Calculated properties

When HgGeSe2 in Pmn21 is calculated with DFT-HSE06, the calculated Eg^dir is 1.059 eV.
When a sheet of SnGeS4 in P2/m (1 layer) is calculated with PBE0@PBE, the calculated Eg^dir is 2.606 eV.
When a film, in (001) orientation, of CaCl2 (thickness of about 10 Å, with substitution of the outermost Ca by Mg) is calculated with HSE06@PBE, the calculated Eg^dir is 6.420 eV.
When the (11-20) surface of LiAlS2 in P3m1 (9.4 Å film) is calculated with DFT-PBE, the calculated Eg^dir is 2.544 eV.
We ran DFT-PBE on the (11-20) surface of Mg2CdZnO4 in P3m1 (6.6 Å film) and found that its calculated Eg^dir is 1.789 eV.
We ran HSE06+D3(BJ) on the Cd2PCl (11-20) surface in R3m, No. 160 (10.8 Å thick film) and found that its calculated Eg^dir is 1.648 eV.
We ran DFT-HSE06 on the tetragonal zircon BiVO4 (110) surface (10.5 Å thick film) and found that its calculated Eg^dir is 3.927 eV.
When a freestanding sheet of orthorhombic SnSe in Pnma, No. 62 (2-layer) is calculated with HSE06@PBE, the calculated Eg^dir is 1.489 eV. In experiments on bulk SnSe (orthorhombic (GeS-type, Pnma)), the smallest direct gap is 1.07 eV (single crystal, 20 K, photoreflectance).
We ran DFT (LDA) on MgPbO3 in R3c and found that its calculated Eg^dir is 1.073 eV.
We ran HSE06@PBE on InGa3Se4 in Cm and found that its calculated Eg^dir is 1.221 eV.
When the (100) surface of In3P2As in I-4m2 (6.3 Å film) is calculated with HSE06@PBE, the calculated Eg^dir is 1.656 eV.
When the cubic Rb2PtI6 (111) surface (6.4 Å thick film) is calculated with HSE06@PBE, the calculated Eg^dir is 1.765 eV. Experimentally, bulk Rb2PtI6 (Fm-3m) has a band gap of 1.33 eV (powder).
When the (001) surface of rutile HfO2 in P42/mnm (4.8 Å film) is calculated with LAK, the calculated Eg^dir is 2.841 eV. As measured, bulk HfO2 (phase not stated) has a smallest direct gap of 5.9 eV.
When the 4H-Ge (0001) surface in P63/mmc, No. 194 (H-capped slab of thickness 13.1 Å) is calculated with PBEsol+D3(BJ)+SOC (remark: doubtful: the gap is so narrow that the bands may be crossed or inverted), the calculated Eg^dir is 0.075 eV.
When a freestanding sheet of Sb2SSeTe in R3m, No. 160 (2-layer) is calculated with PBE+D3(BJ), the calculated Eg^dir is 0.428 eV.
We ran DFT-PBE on ordered Sn0.25Si0.75 in Fmm2, No. 42 (remark: doubtful: the gap is so narrow that the bands may be crossed or inverted) and found that its calculated Eg^dir is 0.302 eV.
When the Ga3PAsSb (11-20) surface in P3m1, No. 156 (8.1 Å thick film) is calculated with MS2, the calculated Eg^dir is 1.385 eV.
We ran DFT-HSE06 on the ZnInAlS4 (11-20) surface in R3m, No. 160 (9.9 Å thick film) and found that its calculated Eg^dir is 2.288 eV.
When the ferroelectric LiNbO3 (11-20) surface (5.1 Å thick film) is calculated with DFT-PBE, the calculated Eg^dir is 3.579 eV. In the lab, bulk LiNbO3 (R3c) shows a smallest direct gap of 3.8 eV (single crystal, optical absorption).
We ran DFT-HSE06 on the YScAlN3 (11-20) surface in P3m1, No. 156 (8.0 Å thick film) and found that its calculated Eg^dir is 1.959 eV.
We ran HSE06@PBE on WSeS in C2/m, No. 12 and found that its calculated Eg^dir is 1.860 eV. Measurements on WSeS (alloy, P63/mmc) find an optical gap of 1.77 eV (1 layer, micro-photoluminescence peak).
When Si2N2O in Cmc21, No. 36 is calculated with PBE0@PBE, the calculated Eg^dir is 7.095 eV.
We ran DFT (LDA) on the rock-salt BaS (110) surface in Fm-3m, No. 225 (8.9 Å thick film) and found that its calculated Eg^dir is 2.024 eV. Measurements on bulk BaS (NaCl structure, Fm-3m) find a smallest direct gap of 3.94 eV (2 K, at X).
When the (11-20) surface of AgTaO3 in R-3c (5.5 Å film) is calculated with DFT (LDA), the calculated Eg^dir is 2.349 eV.